DFT (r2SCAN) predicts that CrB2 [P63/mmc] has a formation energy of -0.3 eV/atom. As measured, CrB2 (P6/mmm) has a formation enthalpy of -130 kJ/mol (298 K).

DFT (PBEsol) predicts that La2GaSe [R-3m] has a formation energy of -1.2 eV/atom.

hybrid DFT (HSE06) gives TiZrSSe3 [P3m1] (remark: doubtful: it includes the strain energy of another functional's geometry) a formation energy of -1.4 eV/atom.

DFT (r2SCAN) predicts that GaAlN2 [C2/m] has a formation energy of -1.0 eV/atom.

DFT (LDA) predicts that MgPbSn2Te4 [P2/m] (remark: doubtful: it includes the strain energy of another functional's geometry) has a formation energy of -0.4 eV/atom.

SCAN predicts that Ca2IrCdC [P4/mmm] has a formation energy of -0.4 eV/atom.

MS0 predicts that Ti3CN2 [I4/mmm] has a formation energy of -1.5 eV/atom.

optB86b-vdW gives delta-AuSn [P63/mmc] a formation energy of -0.2 eV/atom. In the lab, it shows a formation enthalpy of -30.5 kJ/mol (at 273 K, by metal solution calorimetry).